Computed values

When marcasite-type RuSb2 (space group Pnnm) is calculated with HSEsol, the calculated band gap Eg is 0.5 eV. Experiment gives it a band gap of 0.3 eV (powder, 300 K, thermal activation of conductivity).
When a (110) slab of zinc-blende ZnSe (space group F-43m) (7.9-Å-thick slab) is calculated with HSE06, the calculated band gap Eg is 3.1 eV. Experiment gives bulk ZnSe (F-43m) a band gap of 2.58 eV (298 K, direct).
When WFe₂Al (space group Fm-3m) is calculated with PBE (remark: not the ground state), the calculated band gap Eg is 0.0 eV.
When a (001) slab of bcc iron (space group Im-3m) (17.0-Å-thick slab) is calculated with PBEsol, the calculated band gap Eg is 0.0 eV. Experiment gives bulk Fe (Im-3m) a band gap of 0 eV (a metal, no gap).
When molybdenum sulfide selenide (MoSeS) (space group P-3m1) is calculated with HSE06@PBE, the calculated band gap Eg is 1.0 eV. Experiment gives MoSeS (P3m1) a band gap of 1.96 eV (film, 1 layer, 13 K, scanning tunnelling spectroscopy).
When a 2D sheet of ordered In₀.₅Ga₀.₅Se₀.₅Te₀.₅ (space group P3m1) (thickness 1 layer) is calculated with HSE06@PBE, the calculated band gap Eg is 2.4 eV.
We ran PBE on a (110) slab of Ni₃Al₄ (space group C2/m) (10.9-Å-thick slab) and found that its calculated band gap Eg is 0.0 eV.
When a 2D sheet of 2H-gallium(II) sulfide (thickness 1 layer) is calculated with r2SCAN+D3(BJ), the calculated band gap Eg is 2.8 eV. Experiment gives GaS (2H hexagonal, P63/mmc) a band gap of 2.7 eV (few layers, 5 layers, spectroscopic imaging ellipsometry).
When a (11-20) slab of ordered Ga₀.₅Al₀.₅P₀.₅Sb₀.₅ (space group P3m1) (4.1-Å-thick slab) is calculated with HSE06, the calculated band gap Eg is 2.3 eV.
We ran HSE06@PBE on B1 potassium fluoride and found that its calculated band gap Eg is 8.4 eV. Experiment gives KF (Fm-3m) a band gap of 11.0 eV (NaCl structure, approximate value).
When Na₂Ba₆BiSbO₁₂ (space group R-3) is calculated with HSE06+D3(BJ), the calculated band gap Eg is 3.8 eV.
We ran revPBE on a sheet of BN (space group Fmm2) (5 layers) and found that its calculated band gap Eg is 4.4 eV. In the lab, BN (hexagonal, trilayer, P63/mmc) shows a band gap of 6.2 eV (few layers, doped, 3 layers, 4.7 K, scanning tunnelling spectroscopy).
When Ta₂NbVO₁₀ (space group Pm) is calculated with HSEsol, the calculated band gap Eg is 2.8 eV.
When the (0001) surface of C40 CrSi2 (space group P6222) (4.2 Å film) is calculated with HSE06 (remark: doubtful), the calculated band gap Eg is 0.0 eV. In experiments on bulk CrSi2 (P6222), the band gap is 0.3 eV (approximate).
We ran LDA+U on ilmenite NiTiO3 (space group R-3) and found that its calculated band gap Eg is 2.6 eV.
When a 2D sheet of Sb₂SeTe₂ (space group R3m) (3-layer-thick film) is calculated with PBE+D3(BJ), the calculated band gap Eg is 0.1 eV. As measured, bulk Sb2SeTe2 (alloy, R-3m) has a band gap of 0.24 eV (300 K, infrared transmission).
We ran GW (G0W0 from PBE) on Rb2SnBr3Cl3 (space group Fmm2) and found that its calculated band gap Eg is 4.0 eV. Measurements on Rb2SnBr3Cl3 (alloy, Fm-3m) find an optical gap of 3.14 eV (diffuse reflectance).
We ran PBE0 on ordered Mg₀.₅Zn₀.₅Br₀.₇₅Cl₁.₂₅ (space group P1) and found that its calculated band gap Eg is 5.8 eV.
When a (010) slab of monoclinic zirconium dioxide (space group P2₁/c) (5.2-Å-thick slab) is calculated with HSE06@PBE, the calculated band gap Eg is 3.7 eV. Measurements on bulk ZrO2 (P21/c) find a band gap of 5.5 eV.
When monoclinic InGaO₃ is calculated with HSE06@PBE, the calculated band gap Eg is 3.4 eV. In experiments on it, the band gap is 3.3 eV (β-Ga2O3 type, approximate).
We ran PBE+D3(BJ) on ordered WSe₁.₅S₀.₅ (space group Cm) and found that its calculated band gap Eg is 0.9 eV.
When a (11-20)-oriented film of strontium disilicide (SrSi₂) (t ≈ 10 Å, outermost Sr atoms replaced with Ba) is calculated with PBE, the calculated band gap Eg is 0.0 eV.
We ran LAK on ordered Al₀.₂In₀.₈As₀.₆Sb₀.₄ (space group Cm) and found that its calculated band gap Eg is 0.6 eV.
When zinc-blende cadmium oxide is calculated with PBE+D3, the calculated band gap Eg is 0.0 eV. As measured, CdO (Fm-3m) has an optical gap of 2.5 eV (direct).
We ran HSE06 on the (110) surface of HgTe (space group F-43m) (6.9 Å film) and found that its calculated band gap Eg is 1.4 eV. Experimentally, bulk HgTe (F-43m) has a band gap of 0.0 eV (300 K).
When magnesium hafnate (MgHfO₃) (space group R3c) is calculated with PBE+U, the calculated band gap Eg is 5.2 eV.
When a 2D sheet of WMo₂S₆ (space group Cm) (thickness 1 layer) is calculated with HSE06, the calculated band gap Eg is 2.2 eV.
When calcium iodide (CaI₂) (space group Pnnm) is calculated with r2SCAN, the calculated band gap Eg is 4.0 eV. As measured, CaI2 (P-3m1) has a band gap of 6.0 eV.
When a (110) slab of zinc-blende gallium nitride (11.1-Å-thick slab) is calculated with HSE06@PBE, the calculated band gap Eg is 2.8 eV. When bulk GaN (sphalerite, F-43m) is measured, the band gap is 3.27 eV.
We ran PBE+D3(BJ) on Ge2P2Te (space group P-3m1) and found that its calculated band gap Eg is 0.0 eV.
When the (100) surface of CoNiGeSi (space group P21) (13.5 Å film) is calculated with r2SCAN, the calculated band gap Eg is 0.0 eV.
When ordered Ba₀.₅Sr₀.₅ (space group Cmmm) is calculated with revPBE+D3(BJ), the calculated band gap Eg is 0.0 eV.